Calculated properties

fluorite calcium fluoride, -1.5% biaxial strain in the (110) plane by HSE03 => theoretical min. direct gap 9.385 eV, hole conductivity effective mass (directional harmonic mean) 1.862 m0 [observed: unstrained CaF2 (Fm-3m): smallest direct gap 12.1 eV (far-UV reflectance)]
CuZn2AlTe4 (Ama2) by r²SCAN => me* 0.17 m0